We ran HSE06 hybrid DFT on neutral V_In in Hf₆PtIn₂ in P-62m (27-atom cell) and found that its density of states within about 0.4 eV of the Fermi level is 0.615 states/eV per atom.

We ran r2SCAN meta-GGA on the (110) surface plane of Sr₄Mg₃Ag in P4/mmm (5.7 Å film) and found that its work function is 2.60 eV.

When Ca_Y (next to 6 Zn) in YZnSn in P6₃/mmc (1 in 12) is calculated with r2SCAN meta-GGA, the lattice constant a is 4.460 Å, the lattice constant c is 16.17 Å, the mean distance from the doped site to its 6 nearest neighbours is 2.939 Å and the change in volume per atom is 0.232 %.

When the (101) surface of Ti5MoRu4 in P4/mmm (12.0 Å film) is calculated with HSE06 hybrid DFT, the work function is 3.57 eV.

We ran WC on Au3AgIn5 in I-4m2 (remark: doubtful: it includes the strain energy of another functional's geometry) and found that its formation energy is -0.12 eV/atom.

When MoO3 (orthorhombic layered, Pnma) is measured, the band gap is 3.0 eV. When MoO₃ (molybdic oxide) in P1 is calculated with HSE06 hybrid DFT, the calculated widest gap near the Fermi level is 3.017 eV and the calculated gap between filled and empty levels is 3.017 eV.

When In₃Ga₃As₄Sb₂ in Pmm2 is calculated with HSE06 hybrid DFT, the calculated widest gap near the Fermi level is 0.287 eV and the calculated gap between filled and empty levels is 0.287 eV.

When the (0001) surface plane of Fe₂Co₂Ge in R-3m (12.4 Å film) is calculated with DFT-LDA, the net magnetic moment is 1.54 μB/atom.

We ran r2SCAN meta-GGA on an isolated sheet of PbGe₂Br₆ and found that its ionization energy is 6.88 eV.

When neutral V_F (site 1 of 2) in Fr₂KCdF₆ in I4/m (30-atom cell, from the pure elements) is calculated with DFT (PBEsol) (remark: doubtful: a label or description may not fit the structure that was computed), the formation energy is 0.69 eV.

We ran r²SCAN+SOC on the (010) surface plane of Fr₄RbBr₅ in Immm (14.5 Å film) (remark: doubtful: it includes the strain energy of another functional's geometry) and found that its surface energy is 0.09 J/m2.

When Ba₃GeO in Pm-3m is calculated with r2SCAN meta-GGA, the volume is 31.0 Å³/atom.